[r²SCAN+rVV10] (110) Zn3BeSe4 surface (I-42m): surface energy = 0.59 J/m2
[r²SCAN+rVV10] TlAgBi2SnSe2S3 (R3m): volume = 25.4 Å³/atom
[hybrid DFT (HSE06)] Li2Pb2O3 (I213): volume = 16.4 Å³/atom
[r²SCAN+rVV10] Hf3Ni3Bi3Sb (R3c): net moment = 0.00 μB/atom
[DFT (r2SCAN)] CaAg2O4 (I41/a): shear modulus = 49 GPa, Young's modulus = 129 GPa
[r²SCAN+rVV10] (NO)(PF6) (Pc): density = 2.81 g/cm³, energy above competing phases = -42 meV/atom, cohesive energy = 3.97 eV/atom
[DFT (r2SCAN)] spinel CdGa2O4: energy of formation = -1.86 eV/atom; vs measured: formation enthalpy -1355 kJ/mol (298 K)
[DFT (r2SCAN)] CoO2 (Pnnm): volume = 8.4 Å³/atom; vs measured: CoO2 (Cm): volume 10.12 Å³/atom (diffraction)